{"compound": "Zn₂Na₂O₃", "space_group": "P4₃2₁2, tetragonal", "system": "N substitutional on O (N_O) (4-fold site), 1 out of 12", "method": "DFT-r2SCAN", "remark": "doubtful", "largest spin moment on one atom [μB]": 0.563}
{"compound": "Cd₃SSe₂(110) surface", "space_group": "Cmc2₁, orthorhombic", "system": "d_slab = 4.2 Å", "method": "DFT-PBE", "mean distance to the nearest neighbour [Å]": 2.549, "distance between the film's outermost nuclei [Å]": 3.619, "shortest distance between two atoms [Å]": 2.481}
{"compound": "cadmoselite (cadmium(II) selenide)", "system": "(10-10) facet, d_slab = 11.4 Å", "method": "HSE06@PBE", "calculated band gap [eV]": 1.84, "lab value": "bulk CdSe (hexagonal, P63mc): band gap = 1.74 eV"}
{"compound": "AlGaNAs", "space_group": "P3m1, trigonal", "system": "neutral Li interstitial (Liᵢ), 32-atom host supercell", "method": "DFT-PBEsol", "density of states within about 0.4 eV of the Fermi level [states/eV per atom]": 0.118}
{"compound": "stannite HgCu₂GeS₄", "system": "Al substitutional on Hg (Al_Hg), doped at 1 in 4, biaxially strained by +1.5% in the (001) plane", "method": "DFT-PBEsol", "lattice constant a [Å]": 5.539, "lattice constant c [Å]": 10.19, "mean distance from the doped site to its 4 nearest neighbours [Å]": 2.307, "change in volume per atom [%]": -0.525}
{"compound": "diindium pentatelluride", "space_group": "I4/m, tetragonal", "method": "vdW-DF-C09", "elastic Debye temperature [K]": 153.7}
{"compound": "Na₈SeS₃", "space_group": "Pm-3m, cubic", "method": "DFT-PBEsol", "density [g/cm³]": 2.113, "mean distance to the nearest neighbour [Å]": 2.832, "lattice constant a [Å]": 6.560, "mean distance from S to its 8 nearest neighbours [Å]": 2.827, "mean distance from Se to its 8 nearest neighbours [Å]": 2.881}
{"compound": "HfSSe", "space_group": "P3m1, trigonal", "system": "two-dimensional (2D) nanosheet, 3L", "method": "DFT-PBE", "electron affinity [eV]": 5.08}
{"compound": "Zn₅S₄Se(100) surface", "space_group": "Imm2, orthorhombic", "system": "d_slab = 3.8 Å", "method": "DFT-PBEsol", "calculated band gap [eV]": 2.75}
{"compound": "2H-aluminum monophosphide", "method": "DFT-PBEsol", "volume [Å³ per atom]": 20.5}
{"compound": "manganese monoselenide(001) surface", "space_group": "Fm-3m, cubic", "system": "d_slab = 7.7 Å", "method": "MACE-MPA-0 (machine-learned potential)", "surface energy [J/m²]": 0.24}
{"compound": "rock-salt hafnium(III) nitride(001) surface", "space_group": "Fm-3m, cubic", "system": "d_slab = 13.5 Å", "method": "DFT-PBEsol", "surface energy [J/m²]": 1.71}
{"compound": "MoWS₂Te₂", "system": "two-dimensional (2D) nanosheet", "method": "DFT-r2SCAN", "mean electron mass [electron masses]": 0.53}
{"compound": "TiSiGe", "space_group": "Fdd2, orthorhombic", "method": "MACE-MPA-0 (machine-learned potential)", "volume [Å³ per atom]": 15.0}
{"compound": "M'-yttrium orthotantalate(010) surface", "space_group": "P2/c, monoclinic", "system": "d_slab = 11.1 Å", "method": "PBE0@PBE", "calculated band gap [eV]": 6.77, "lab value": "bulk YTaO4 (P2/c): band gap = 5.1 eV (powder, absorption edge and luminescence excitation)"}
{"compound": "GaInSe₂", "space_group": "P6₃mc, hexagonal", "system": "two-dimensional (2D) nanosheet, 3L", "method": "optB88-vdW", "remark": "doubtful", "hole mass (harmonic mean over directions) [m_e]": 1.595}
{"compound": "W₂TiZrN₂(010) surface", "space_group": "Amm2, orthorhombic", "system": "d_slab = 14.1 Å", "method": "PET-MAD-S 1.6 (machine-learned potential)", "remark": "doubtful: the cells may differ in a second way, such as a distortion that only some of them made, so their differences needn't come from the stated change", "surface energy [J/m²]": 2.55}
{"compound": "LaIrGe3", "space_group": "I4mm", "system": "(100) surface, 6.6 Å film", "method": "DFT-PBEsol", "work function [eV]": 4.13}
{"compound": "Hf2SSeTe2", "space_group": "Pm", "system": "sheet, 1 layer", "method": "PBE+D3(BJ)", "cleavage energy [J/m²]": 0.44}
{"compound": "W₃NbSe₈", "space_group": "Pmm2, orthorhombic", "system": "Mo substitutional on W (Mo_W) (site 3 of 3), 1 out of 6", "method": "DFT (LDA)", "remark": "doubtful: it includes the strain energy of another functional's geometry", "substitution energy [eV]": -0.48}
{"compound": "TiNbSi4", "space_group": "F222", "method": "DFT-PBEsol", "lowest optical phonon at the zone centre (negative if imaginary) [cm⁻¹]": 183.1}
{"compound": "CuBiSeO(100) surface", "space_group": "P4/nmm, tetragonal", "system": "d_slab = 7.9 Å", "method": "HSEsol", "calculated smallest direct gap [eV]": 1.203}
{"compound": "SnSi₂Ge₃", "space_group": "I-4m2, tetragonal", "system": "neutral Sn-on-Ge antisite (Sn_Ge) (next to 2 Si and 2 Sn), biaxially strained by +1% in the (001) plane, supercell of 54 atoms, pure-element chemical potentials", "method": "DFT (LDA)", "defect formation energy [eV]": 0.22}
{"compound": "hexagonal germanium(IV) oxide(0001) surface", "system": "d_slab = 9.6 Å", "method": "HSE06@PBE", "calculated smallest direct gap [eV]": 5.147, "lab value": "bulk GeO2 (hexagonal, quartz type, P3121): band gap = 6.6 eV"}